When Ga2TeS2 in I41md is calculated with r2SCAN, the high-frequency dielectric constant ε∞ (r2SCAN) is 5.83.

We ran r2SCAN on Ti3HfN in Pmn21 and found that its volume per atom is 15.5 Å^3/atom.

We ran r2SCAN on Cu2Ca2Si3 in Cmcm and found that its resistivity ρ at 300 K is 27.4 micro-ohm cm.

When Be2ZnSe3 in Cc is calculated with r²SCAN+rVV10, the ΔEf is -0.89 eV atom⁻¹.

When Sr2K2Si2O7 in P-31m is calculated with r2SCAN, the volumetric mass density is 3.62 g/cm³, the formation energy with respect to competing phases is 52 meV atom⁻¹ and the cohesive energy (E_coh) is 5.55 eV atom⁻¹.

We ran first-order quasi-harmonic phonons in HSE06 (with r²SCAN's k-mesh correction) on chalcopyrite MgGeAs2 and found that its V(300 K) from first-order QHA with HSE06 is 24.84 Å^3/atom and its HSE06 share of the thermal expansion from γ > 0 modes offset by γ < 0 modes at 300 K is 26 %.

We ran r²SCAN+rVV10 on the SnAl2Cl8 (20-1) surface in C2/c and found that its surface energy σ is 0.17 J m-2.

We ran Boltzmann equation in r²SCAN on Li5BiS4 in P2/m (temperature: 300) and found that its mean phonon Γ/ω at 300 K (r2SCAN BTE) is 50.57 %.

When InZnAgTe3 in Cm is calculated with r²SCAN+rVV10, the volumetric mass density is 5.88 g/cm³, the formation energy with respect to competing phases is 14 meV atom⁻¹ and the cohesive energy (E_coh) is 2.88 eV atom⁻¹.

We ran r2SCAN on the AlAg3 (0001) surface in P63/mmc and found that its surface energy σ is 0.98 J m-2.

As measured, HfN (Fm-3m) has a plasma energy of 7.3 eV (film, 295 K, Drude-Lorentz fit to published optical spectra). When rock-salt HfN is calculated with r²SCAN, from the Fermi surface, the ⟨ωp⟩ is 9.35 eV.

When ZnCu2SiTe4 in I-4 is calculated with MPB, on r²SCAN with the gap of HSE06 (remark: the shortest wavelength that was tried), the short-wavelength limit of anomalous group-velocity dispersion in a waveguide is 1085 nm.

We ran PBEsol on Bi2Pt3Se2 in I213 and found that its volumetric mass density is 12.47 g/cm³, its formation energy with respect to competing phases is 33 meV atom⁻¹ and its N(EF) is 0.23 per eV per atom.

When the NbBi6O12 (14-50) surface in R-3 is calculated with r2SCAN, the ionization energy is 4.87 eV.

We ran r2SCAN on Bi7Cs3Se12 in Cm and found that its bulk elastic modulus is 28 GPa.

When Al3Fe20B6 in Fm-3m is calculated with r2SCAN, the volume per atom is 10.6 Å^3/atom.